Computed values

PET-OMat-S (machine-learned potential) gives Mg2SmNd in Fm-3m a volume of 29 Å³ per atom. PET-OMat-S (machine-learned potential) gives β-Nb2N in P-31m (-1.2% biaxial strain in the (0001) plane) a volume of 14 Å³ per atom. GFN1-xTB (tight binding) gives Ga3InO6 in Cm (external pressure of 5 GPa) a volume of 11 Å³ per atom. MACE-MPA-0 (machine-learned potential) predicts that YAuO2 in P6_3/mmc has a volume of 17 Å³ per atom. SevenNet-0 (machine-learned potential) predicts that Cu2GaAlO4 in P-3m1 (uniaxially strained by +1% along [11-20]) has a volume of 11 Å³ per atom. PBEsol+D3 predicts that silver copper sulfide in Cmcm (remark: doubtful: it relaxed to a cell whose proportions differ from the given one's by over 8%) has a volume of 16 Å³ per atom. When AgCuS (Cmcm) is measured, the volume is 18.00 Å³/atom (diffraction). PET-MAD-S 1.6 (machine-learned potential) gives Ta2CO in P-6m2 (external pressure of 15 GPa) a volume of 11 Å³ per atom. PBEsol predicts that Na2ZnBr4 in Pnma (-1.5% (001) biaxial strain) has a volume of 29 Å³ per atom. In experiments on unstrained Na2ZnBr4 (Pnma), the volume is 29.81 Å³/atom (diffraction). SevenNet-0 (machine-learned potential) predicts that V3Ru in Fm-3m has a volume of 13 Å³ per atom. PBEsol gives Cd3SnS2Te2 in P4/mmm a volume of 25 Å³ per atom. MACE-MPA-0 (machine-learned potential) gives Ga2AlP3 in I-4m2 (-1.5% biaxial strain in the (001) plane) a volume of 21 Å³ per atom. r2SCAN predicts that Mg4PbP2Bi2 in P4/mmm has a volume of 28 Å³ per atom. PBE+D3 gives GaInAsSb in P3m1 a volume of 30 Å³ per atom. vdW-DF-C09 gives NiPt in P-6m2 (uniaxially strained by +3.6% along [0001]) a volume of 13 Å³ per atom. PET-OMAD-S+D3(BJ) (machine-learned potential) predicts that alpha-quartz germania in P3_221 has a volume of 13 Å³ per atom. In the lab, it shows a volume of 13.54 Å³/atom (298 K, diffraction). MS2 predicts that Cd2STe in P3m1 (uniaxially strained by +1% along [11-20]) has a volume of 30 Å³ per atom.